Benchmark for C6H8CdI2N4 (C2/c)

### Volume
| source | value | notes |
|---|---|---|
| measured | 14.04 Å³/atom | 296 K, diffraction |
| r2SCAN+rVV10 | 13.45 Å³/atom | calculated |